| crystal | symmetry | case | lab value | functional | remark | result |
|---|---|---|---|---|---|---|
| ScAlO₃ | R3c | - | ScAlO3 (orthorhombic perovskite, Pnma): bulk modulus 232 GPa (298 K) | rigid-ion Morse (force field) | - | bulk modulus 211 GPa |
| MgZnGe₂O₆ | R3 | +0.8% uniaxial strain along [0001] | - | DFT (PBEsol) | - | volume 10 Å³/atom |
| In₃Al₂P₅ | I-4m2 | - | In3Al2P5 (alloy, P63mc): band gap 2.23 eV (nanostructure, 300 K, photoluminescence) | revPBE+D3 | - | calculated band gap 1.4 eV |
| Hf₂ZrGeO₈ | Amm2 | - | - | r²SCANh | - | calculated smallest direct gap 3.808 eV |
| BN | P-6m2 | +1% biaxial strain in the (0001) plane | - | DFT-LDA | doubtful | hole mass (harmonic mean over directions) 0.887 m_e |
| Co₄HfZrSi₄ | Cmmm | - | - | DFT (PBEsol) | - | lattice constant a 5.228 Å; lattice constant b 9.556 Å; lattice constant c 5.228 Å; density 7.856 g/cm³; mean distance to the nearest neighbour 2.346 Å; shortest distance from Si to its first shell of neighbours 2.217 Å |
| Pt3Se4S2 | - | sheet | - | HSE06@PBE | - | calculated band gap 2.1 eV |
| fcc Pd | - | - | - | PBE+SOC | - | density of states within about 0.2 eV of the Fermi level 2.162 states/eV per atom; mean Fermi velocity 2.720 10⁵ m/s |
| MgCdIn₄S₈ | F-43m | - | - | DFT (PBE) | - | volume 23 Å³/atom |
| InGaP2 | P3m1 | +4.5% shear strain between [11-20] and [1-100] | unstrained InGaP2 (phase not stated): band gap 1.8 eV | DFT (PBE) | - | calculated band gap 0.6 eV |
| nevskite (BiSe) | P-3m1 | +1% biaxial strain in the (0001) plane | - | GFN1-xTB (tight binding) | - | energy relative to the unstrained cell 1.192 meV/atom; mean in-plane stress, positive in tension 0.714 GPa |
| alpha-quartz SiO₂ | P3₂21 | -4.5% biaxial strain in the (0001) plane | unstrained SiO2 (quartz, P3121): a = 4.91, c = 5.394 Å; unstrained SiO2 (β-quartz (low-temperature form, trigonal), P3121): density 2.65 g/cm³ (293 K) | DFT (PBEsol) | - | lattice constant a 4.736 Å; lattice constant c 5.506 Å; density 2.799 g/cm³; mean distance to the nearest neighbour 1.618 Å; shortest distance from O to its first shell of neighbours 1.618 Å; longest distance from O to its first shell of neighbours 1.626 Å |